First-principles data

| compound | space group | case | functional | calculated energy band gap [eV] | experimental value |
|---|---|---|---|---|---|
| MgCd2Zn2O5 | I-4m2, no. 119 | (001)-plane biaxial strain: +1.6%, cell clamped out of plane | vdW-DF2 | 0.67 | - |
| Li2CaGeSe4 | I-42m, no. 121 | - | evGW@r2SCAN | 3.01 | - |
| C30H18 | P21/c, no. 14 | under 6 GPa pressure | HSE06+D3 | 2.76 | - |
| Ca2NF | Fd-3m | - | HSE06 hybrid DFT | 2.96 | - |
| C10H8N6 | P21/c | +1.12% shear strain between [100] and [010] | SCAN0 | 4.86 | - |
| layered perovskite K2SrTa2O7 | - | - | r2SCAN meta-GGA | 2.61 | optical gap = 3.8 eV (roughly, at an unstated temperature, by diffuse reflectance, on a powder) |
| AsCl3 | R-3, no. 148 | under 1.5 GPa pressure | evGW0@r2SCAN | 6.16 | - |
| Sn2GeS6 | P-3m1, no. 164 | in the Sn2GeSe6 lattice | LDA (VWN) | 0.48 | - |
| La4PdAg3 | Pmm2, no. 25 | - | HISS+SOC | 0.00 | - |
| SnZnO2 | P21/m, no. 11 | under 10 GPa pressure | r2SCAN+rVV10 | 0.37 | - |
| Y2TiIr3 | P4/mmm, no. 123 | - | DFT (PBEsol) | 0.00 | - |
| Mn2CSb | P63/mmc, no. 194 | - | AM05 | 0.00 | - |